As measured, unstrained NbRh3 (Pm-3m) has a volume of 14.34 Å³/atom (diffraction). WC predicts that L12 NbRh3 (+3% equibiaxial strain in (110)) has a cell volume per atom of 15 Å³ per atom. SevenNet-0 (machine-learned potential) gives Ti2RhAl8 (space group No. 123) a cell volume per atom of 16 Å³ per atom. DFT-r2SCAN gives Cu3In (space group Pm-3m) a cell volume per atom of 14 Å³ per atom. Measurements on KCO3 (P21/c) find a volume of 14.96 Å³/atom (diffraction). DFT-HSE06 predicts that KCO3 (potassium peroxodicarbonate) (space group No. 167) has a cell volume per atom of 18 Å³ per atom. r2SCAN+D3(BJ) gives ScBrI2 (space group No. 8) a cell volume per atom of 43 Å³ per atom. PET-MAD-S 1.6 (machine-learned potential) predicts that InBN2 (space group No. 115) has a cell volume per atom of 10 Å³ per atom. DFT-HSE06 gives B19 MoPt (-0.8% equibiaxial strain in (010)) a cell volume per atom of 15 Å³ per atom. Experimentally, unstrained Zr3N4 (I-43d) has a volume of 10.94 Å³/atom (diffraction). DFT-r2SCAN gives Zr3N4 (trizirconium tetranitride) (space group No. 166) (+0.8% equibiaxial strain in (0001)) a cell volume per atom of 12 Å³ per atom. PET-OMat-S+D3(BJ) (machine-learned potential) predicts that P2S3 (diphosphorus trisulfide) (space group No. 14) has a cell volume per atom of 22 Å³ per atom. vdW-DF3-opt2 gives GeSi5C2 (space group No. 38) (under 3 GPa pressure) a cell volume per atom of 15 Å³ per atom. DFT-r2SCAN predicts that VTl2F4 (space group No. 139) (+2.4% equibiaxial strain in (001)) has a cell volume per atom of 18 Å³ per atom. DFT (LDA) gives Cu2SO (space group No. 69) a cell volume per atom of 13 Å³ per atom. DFT (LDA) predicts that TiV2Mo (space group No. 216) has a cell volume per atom of 14 Å³ per atom. PET-OMAD-S (machine-learned potential) gives Sc2InN3 (space group P-3m1) a cell volume per atom of 12 Å³ per atom. BEEF-vdW predicts that ZrMoSe3Te (space group P3m1) has a cell volume per atom of 26 Å³ per atom. HISS+SOC gives La3Y3Zn3AlGa2 (space group No. 44) a cell volume per atom of 25 Å³ per atom.